Calculated properties

| Formula | Space group | Functional | Remark | Static dielectric constant | measured |
|---|---|---|---|---|---|
| rhombohedral perovskite praseodymium orthoaluminate | - | r2SCAN+D3 | - | 23 | static permittivity = 23.2 (at microwave frequency) |
| zinc-blende boron monophosphide | F-43m, no. 216 | PBE | - | 9 | static permittivity = 11 (zincblende, 300 K) |
| cryolite (trisodium hexafluoroaluminate) | - | r²SCAN | - | 6 | static permittivity = 6 (bulk value) |
| green phase Gd-211 | - | RPBE | - | 29 | static permittivity = 16 (ceramic, microwave frequency) |
| double perovskite strontium yttrium tantalate | - | PBE+D3 | - | 28 | Sr(Y0.5Ta0.5)O3 (alloy, perovskite): static permittivity = 28 (ceramic, microwave frequency) |
| RTA (RTA) | - | HSE06+D3 | - | 18 | - |
| BaSO4 | Pnma | HSE06 | - | 14 | static permittivity = 7.3 (barite, powder, mineral filler grade) |
| Mn4Nb2O9 | P-3c1, no. 165 | HSE06+D3 | D3 may have made this false | 17 | static permittivity = 16 (ordered corundum-type, ceramic, at microwave frequencies) |
| rock-salt muriate of potash | Fm-3m, no. 225 | BLYP | - | 6 | static permittivity = 5.03 (298 K, at 0.01 MHz) |
| LiCuVO4 | Imma | PBE+U | - | 18 | static permittivity = 7.4 (single crystal, along a, 2 K, linear background of quasi-static polarisation loops) |
| oldhamite (calcium monosulfide) | - | r²SCAN | - | 11 | static permittivity = 9.3 |
| YGG (Y3Ga5O12) | Ia-3d, no. 230 | PBE | - | 14 | static permittivity = 12.6 (garnet) |
| α-BIBO | - | HSEsol | - | 8 | static permittivity = 13.8 (α, single crystal, 298 K, eps33 component, constant stress, impedance method) |
| β-GaS | P63/mmc | HSE06 | - | 7 | static permittivity = 8.63 (average over crystal directions) |
| corundum-type Mg4Nb2O9 | - | r²SCAN | - | 13 | static permittivity = 11 (corundum structure, microwave range) |
| scheelite-type SrMoO4 | I41/a | LDA | - | 10 | static permittivity = 9.49 (ceramic, microwave frequency) |